Calculated properties

compound  space group  case  theory  remark  volume [Å³/atom]  measured
SnGe4SiN8  R3m  -  PBE  -  10.8  -
ZnHfO3  R3c, #161  -  MACE-MPA-0 (machine-learned potential)  doubtful  12.1  -
stannic sulfide (SnS2)  Fd-3m, #227  -  PET-MAD-S 1.6+D3(BJ) (machine-learned potential)  -  23.1  -
MgInAlO4  R3m, #160  -  PBE  -  11.5  -
Ba3VF10  Cmcm, #63  -  PBE+U  -  15.7  -
In4GaN2As3  R3m  -  PET-OMat-S (machine-learned potential)  -  22.9  -
La2Co3  Cmce  -  PET-OMat-S (machine-learned potential)  -  19.1  volume 19.59 Å³/atom (diffraction)
alpha-elemental tantalum  -  -  PBE  -  18.3  volume 18.01 Å³/atom (diffraction)
ordered ZnS0.5Se0.5  P-4m2, #115  biaxially strained by +0.5% in the (001) plane  PBE  -  21.9  -
TaSbO5  I4mm, #107  -  PET-OMAD-S (machine-learned potential)  -  18.5  -
HfZr2Se6  Immm, #71  -  PET-OMat-S (machine-learned potential)  -  23.7  -
In6P2As3Sb  P3m1, #156  -  r2SCAN  -  23.1  -
ordered Ga0.5Al0.5Sb0.75P0.25  P3m1, #156  biaxially strained by +1.5% in the (0001) plane  PBEsol  -  27.2  -
InGaN2  P3m1  -3% biaxial strain in the (11-20) plane  PBE  -  13.4  -
ordered Cd0.5Hg0.5Se  R3m, #160  -  LDA  -  27.8  -
Cu2ZnSnO4  P4mm, #99  -  vdW-DF-C09  doubtful: it relaxed to a cell whose proportions differ from the given one's by over 8%  13.2  -
SrPd2As2  P4/nmm, #129  -  SevenNet-l3i5 (machine-learned potential)  -  20.5  -
CoFe  Amm2, #38  -  EAM (force field)  -  11.4  CoFe (Pm-3m): volume 11.66 Å³/atom (diffraction)
CdMnO2  R3m, #160  -  MACE-MPA-0 (machine-learned potential)  not the ground state  15.6  -
CsTlF3  Fm-3m, #225  biaxially strained by +0.8% in the (110) plane  PBEsol  -  21.3  -
ZrSnTe4  P-3m1  -  LDA  -  29.8  -
TiMo2Co2Si3  Cmcm, #63  at 4 GPa  r²SCAN+rVV10  -  12.7  -
dihafnium nitride (Hf2N)  P42/mnm, #136  -  PBEsol  -  15.1  -
TaWMo3P5  P3m1, #156  biaxially strained by -1.6% in the (10-10) plane  PET-MAD-S 1.6 (machine-learned potential)  -  14.4  -
layered lithium niobite  -  uniaxially strained by -3.6% along [0001]  PBE  -  9.6  unstrained LiNbO2 (P63/mmc): volume 9.66 Å³/atom (diffraction)
CuAu-ordered GaP0.5As0.5  -  -  r2SCAN  -  21.5  -
cubic stannous telluride  -  at 1.5 GPa  PW91  -  32.3  SnTe (Fm-3m) at ambient pressure: volume 31.55 Å³/atom (diffraction)
ordered Sn0.25Ge0.75  P-4m2, #115  uniaxially strained by -1% along [110]  GFN1-xTB (tight binding)  -  26.0  -
ordered In0.375Ga0.25Al0.375P  Cm, #8  biaxially strained by -1.5% in the (001) plane  r2SCAN  -  21.8  -
Zr2CuAuIn  Cmmm, #65  -  MACE-MPA-0 (machine-learned potential)  -  19.6  -
indium mononitride (InN)  P63/mmc, #194  -  rev-vdW-DF2  -  13.2  InN (P63mc): volume 15.39 Å³/atom (diffraction)
ordered W0.5Mo0.5S1.75Se0.25  P3m1, #156  biaxially strained by +2% in the (0001) plane  GFN1-xTB (tight binding)  doubtful: it relaxed to a cell whose proportions differ from the given one's by over 8%  18.1  -